Simulation summary

crystal; space group; case; experimental value; functional; remark; result
SnSiGe2; P3m1; -; -; PET-OMat-S (machine-learned potential); without LO-TO splitting; highest Γ-point phonon frequency 371 1/cm
Ta2CrCo; Fm-3m; -; -; r²SCAN; -; magnetic moment per atom 0.3 Bohr magnetons per atom
Ag2MgSiTe4; I-42m; -; -; r²SCAN; -; frequency of the lowest Γ-point optical mode (negative values denote imaginary frequencies) 34.41 1/cm
AgHg2AlTe4; I-42m; at 1.5 gigapascals; -; OFR2; -; mean atomic volume 31 A^3/atom
TiPtPd2; P4/mmm; -; -; PBEsol; without LO-TO splitting; highest Γ-point phonon frequency 216 1/cm
Hg4Br5ClI2; Fmm2; -; -; HISS; -; calculated band gap E_g 2.3 eV
ilmenite-type LiNbO3; -; biaxial ε_∥ = -1%, (11-20) plane; unstrained LiNbO3 (R3c): smallest direct gap = 4.12 eV (optical absorption); LAK; -; calculated min. direct gap 4.587 eV
TaNbAs4; Cm; uniaxial strain ε = -3% along [001]; -; PBEsol; -; "strain-induced change in total energy 12.79 meV per atom; applied uniaxial stress (σ > 0 for tension) -7.286 GPa"
HfTi2Rh3Ni2B; Amm2; -; -; r²SCAN; -; "electronic density of states near the Fermi level (within about 0.4 eV) 0.428 states/eV per atom; maximum phonon frequency at Γ (simulation cell) 524.0 1/cm; formation energy referenced to the P-62m phases of Hf3Rh3Ni2B and Ti3Rh3Ni2B 14.70 meV per atom"
Be2SSe; P-4m2; at 3 gigapascals; -; PET-OMat-S+D3(BJ) (machine-learned potential); -; mean atomic volume 15 A^3/atom
Ca2CuO3; Immm; -; volume = 12.56 Å³/atom (diffraction); PBEsol+U; -; mean atomic volume 12 A^3/atom
In2P2S2Te3Se3; P1; -; -; PBEsol; -; "aggregate compressional wave velocity V_P 2.597 km/s; aggregate shear-wave velocity V_S 1.400 km/s; Debye temperature derived from elastic moduli 151.5 K"
Cd4PbS4Se; R3m; on the lattice of Cd4HgS4Se; -; r²SCAN; -; frequency of the lowest Γ-point optical mode (negative values denote imaginary frequencies) -29.53 1/cm
Ba4GeP; P4/mmm; -; -; PBEsol; -; electronic density of states near the Fermi level (within about 0.4 eV) 0.637 states/eV per atom
WPd2In; P4/mmm; -; -; r²SCAN; -; calculated band gap E_g 0.0 eV
CuSbF6; R-3; -; -; rVV10; -; magnetic moment per atom 0.0 Bohr magnetons per atom
Ba2SrTi3O9; P3m1; -; -; PBEsol; without LO-TO splitting; highest Γ-point phonon frequency 778 1/cm
TiHf4; R-3m; -; -; HSE06; -; "electronic density of states near the Fermi level (within about 0.2 eV) 0.724 states/eV per atom; spin polarization near the Fermi level -22.09 %; highest spin moment of any atom 1.747 μ_B"
TiPb2S3Se3; P3m1; -; -; vdW-DF3-opt1; -; mean atomic volume 23 A^3/atom
AgNi2AlO4; I-42m; biaxial ε_∥ = +2.4%, (110) plane; -; r²SCAN; -; magnetic moment per atom 0.5 Bohr magnetons per atom
Pt4SiGe3; Pmm2; -; -; r²SCAN; -; mean atomic volume 20 A^3/atom
Ga3Al3P4Sb2; Pmm2; -; -; HSE06; -; calculated min. direct gap 1.410 eV
PbCd3Te4; Cm; -; -; WC; doubtful: it includes the strain energy of another functional's geometry; enthalpy of formation -0.3 eV per atom
In3GaSe4; R3m; [11-20] axis strained by +1.6%, remaining dimensions unchanged; -; r2SCAN+D3(BJ); -; "average nearest-neighbour interatomic distance 2.602 Å; minimum first-shell coordination distance d_min of Ga 2.522 Å; longest Ga bond length in the first coordination shell 2.619 Å"